First-principles data

Crystal	Symmetry	Case	Theory	Remark	Calculated VBM–CBM gap [eV]	experiment
ordered Hg$_{0.2}$Zn$_{0.8}$S$_{0.6}$Te$_{0.4}$(010) surface	Cm, no. 8	6.1 Å slab	DFT-HSE06	-	2.6	-
Pb$_2$MgGeSe$_4$	Pmm2, no. 25	-	DFT-HSE06	-	0.7	-
L21 ScNi$_2$Al(110) surface	-	8.5 Å slab	DFT-HSE06	-	0.0	-
BeCdSe$_2$(100) surface	Pmn2$_1$, no. 31	11.7 Å slab	HISS	-	3.4	-
Y2Pd2In	-	(100) film, about 8 Å thick, with Pt for the outermost Pd	DFT (LDA)	-	0.0	-
IrPt$_3$	Pm$\bar{3}$m, no. 221	-	HSEsol	-	0.0	-
TiWP$_2$	P$\bar{3}$m1, no. 164	-	DFT-HSE06	-	0.0	-
ReO3-type scandium fluoride	-	-	GW (G0W0@HSE06)	-	11.8	-
Hf$_2$N$_2$O	I4/mmm, no. 139	-	DFT-HSE06	doubtful: two programs disagree under PBEsol	3.0	-
Cr$_2$MnZnF$_8$(100) surface	C2/m, no. 12	10.2 Å slab	DFT-HSE06	not the ground state	0.9	-
Zr$_2$Ge	P4/nmm, no. 129	-	BEEF-vdW	-	0.0	-
FeCo$_6$Ga$_5$(010) surface	Cmmm, no. 65	12.1 Å slab	DFT-r2SCAN	-	0.0	-
K$_3$H$_2$Cl	P$\bar{3}$m1, no. 164	-	DFT-HSE06	-	4.8	-
Sc3HfC2Sb2	P3m1	-	DFT-HSE06	-	0.0	-
TaNiGe(001) surface	Pnma, no. 62	14.2 Å slab	DFT-r2SCAN	-	0.0	-
IrSnS4	P2/m	-	r²SCAN+rVV10	doubtful: the cells may differ in a second way, such as a distortion that only some of them made, so their differences needn't come from the stated change	0.0	-
Pd8Al	-	(001) film, about 8 Å thick, with Ga for the outermost Al	optPBE-vdW	-	0.0	-
Ru4RhPt3	P4mm	(110) surface, 7.6 Å film	DFT-r2SCAN	-	0.0	-
BaGe2	P6/mmm	-	DFT-HSE06	-	0.0	BaGe2 (orthorhombic, Pnma): band gap = 1.0 eV
AgAlSe2	R-3m	(11-20) surface, 7.4 Å film	DFT (LDA)	-	1.7	bulk AgAlSe2 (I-42d): band gap = 2.55 eV
CaO$_2$ (calcium peroxide)	Immm, no. 71	-	DFT-HSE06	-	4.2	-
V$_2$Pd$_2$C(10$\bar{1}$1) surface	R$\bar{3}$m, no. 166	4.9 Å slab	DFT-r2SCAN	-	0.0	-
K2NiO2	I4/mmm	(110) surface, 8.3 Å film	HISS	-	4.9	-
ScTe$_4$(101) surface	P4/mcc, no. 124	9.7 Å slab	DFT-HSE06	-	0.7	-
BeAg₂SnS₄	I-42m, no. 121	(100) slab, film thickness 10.5 Å	HISS	-	1.9	-
YbCu2Si2	-	(100) film, about 8 Å thick, with Pt for the outermost Cu	DFT-HSE06	-	0.0	-
MgHg2ZnTe4	R3m	(11-20) surface, 4.5 Å film	DFT-HSE06	-	2.5	-
Fe$_5$Ni	-	(010) film, around 15 Å thick, {110} surface in the parent cubic setting	DFT-HSE06	not the ground state	0.0	-
Sr$_2$MgBi$_2$(110) surface	Cmc2$_1$, no. 36	14.1 Å slab	DFT-HSE06	-	0.8	-
ordered In$_{0.25}$Ga$_{0.75}$P$_{0.25}$Sb$_{0.75}$(010) surface	P1, no. 1	10.7 Å slab	DFT-HSE06	-	1.1	-
ordered Mg$_{0.5}$Zn$_{0.5}$O(100) surface	P4/nmm, no. 129	4.5 Å slab	r²SCAN+rVV10	-	0.4	Mg0.5Zn0.5O (alloy): band gap = 4.5 eV (film)
NiPSe3	R-3	sheet, 1 layer	r²SCAN+D3(BJ)	not the ground state	0.5	bulk NiPSe3 (C2/m): optical gap = 1.2 eV